At the DFT (r2SCAN) level, B2 LuHg shows an enthalpy of formation of -0.5 eV atom⁻¹.

At the DFT (r2SCAN) level, Ca2VSbO6 (space group P2_1, #4) (without spin polarization) shows a shear modulus μ of 19 GPa and an elastic modulus (E) of 51 GPa.

According to DFT (PBE), RbI (rubidium iodide) (space group I4/mmm, #139) has a volumetric mass density of 2.17 g/cm³, a formation energy with respect to competing phases of 50 meV atom⁻¹ and a crystal binding energy relative to isolated atoms of 2.51 eV atom⁻¹. Experiment gives RbI (Fm-3m) a cohesive energy of 125.5 kcal/mol (298 K). Experiment gives RbI (cubic, Fm-3m) a density of 3.55 g/cm³ (298 K).

At the DFT (r2SCAN) level, LiBeH3 (space group C222_1, #20) shows a volume per atom of 9 Å^3/atom. As measured, LiBeH3 (Pnma) has a volume of 6.30 Å³/atom (diffraction).

According to DFT (r2SCAN), tetragonal inverse Heusler Mn2RhSn has a volumetric mass density of 8.77 g/cm³, a formation energy with respect to competing phases of -18 meV atom⁻¹, a crystal binding energy relative to isolated atoms of 4.14 eV atom⁻¹ and a total DOS at the Fermi energy of 0.41 per eV per atom.

According to DFT (PBE), CoReF6 (space group R-3, #148) has an enthalpy of formation of -1.9 eV atom⁻¹.

At the DFT (PBE) level, SmZn3 (space group R-3m, #166) (remark: 4f moments left out) shows a magnetization M of 0.0 μB per atom.

According to DFT (r2SCAN), BeH2 (space group I-43m) has a volume per atom of 10 Å^3/atom. Experimentally, BeH2 (Ibam) has a volume of 8.09 Å³/atom (diffraction).

According to hybrid DFT (HSE06), Cs3AsF6 (space group C2/m, #12) has a calculated direct gap Eg^dir of 5.87 eV.

At the DFT (r2SCAN) level, InCr2O4 (space group Fd-3m) shows a largest local moment of 2.61 μ_B, a Js of 0.95 T, a Fermi-level spin polarization magnitude of 32 % and an energy of the lowest non-ferromagnetic order relative to the ferromagnetic state of 16 meV per magnetic atom.

At the r2SCAN+U level, Cs2CrVF6 (space group C2/m, #12) (remark: the magnetic order is undecided) shows a largest local moment of 3.07 μ_B, a Js of 0.06 T and an energy of the lowest non-ferromagnetic order relative to the ferromagnetic state of -78 meV per magnetic atom.

At the DFT (r2SCAN) level, MgCoRuSb (space group F-43m, #216) shows an enthalpy of formation of -0.1 eV atom⁻¹.

According to DFT (PBE), CrB2 (chromium diboride) (space group P6_3/mmc, #194) has a bulk modulus B of 267 GPa. As measured, CrB2 (P6/mmm) has a bulk modulus of 240.2 GPa (single crystal, 300 K, rectangular parallelepiped resonance).

According to DFT (r2SCAN), Cs2PdF6 (space group Fm-3m, #225) has a bulk modulus B of 18 GPa.

At the DFT (PBE) level, WS2 (tungsten disulfide) (space group Pm, #6) shows a magnetization M of 0.0 μB per atom.

At the r2SCAN+rVV10 level, ordered AsSe0.5S0.5 (space group P2_1, #4) shows a calculated energy gap of 0.9 eV.

According to DFT (PBE), Li5MgGe2 (space group Pmmn, #59) has a calculated energy gap of 0.0 eV.

According to DFT (r2SCAN), CeAl3C3 (space group P63/mmc) has a volumetric mass density of 4.75 g/cm³, a formation energy with respect to competing phases of -15 meV atom⁻¹, a crystal binding energy relative to isolated atoms of 5.72 eV atom⁻¹ and a total DOS at the Fermi energy of 0.17 per eV per atom.

According to hybrid DFT (HSE06), Li4Pb2O3Cl2 (space group C2/m, #12) has an enthalpy of formation of -1.6 eV atom⁻¹.

At the DFT (r2SCAN) level, MgIr5B3 (space group Imm2, #44) shows a calculated energy gap of 0.0 eV.

According to DFT (PBE), NiPt2Zn (space group I4/mmm, #139) has a volume per atom of 14 Å^3/atom.

At the DFT (r2SCAN) level, Ca(IO3)2 (calcium iodate) (space group C2/c, #15) shows a volumetric mass density of 4.38 g/cm³, a formation energy with respect to competing phases of 28 meV atom⁻¹ and a crystal binding energy relative to isolated atoms of 3.49 eV atom⁻¹. In the lab, Ca(IO3)2 (monoclinic, P21/c) shows a density of 4.519 g/cm³ (288 K).

At the DFT (PBE) level, siderite (FeCO3) (space group R-3c) shows a volume per atom of 10 Å^3/atom. Experiment gives it a volume of 9.75 Å³/atom (diffraction).

According to DFT (r2SCAN), CsV3Bi4Sb (space group P6/mmm, #191) has an enthalpy of formation of -0.2 eV atom⁻¹.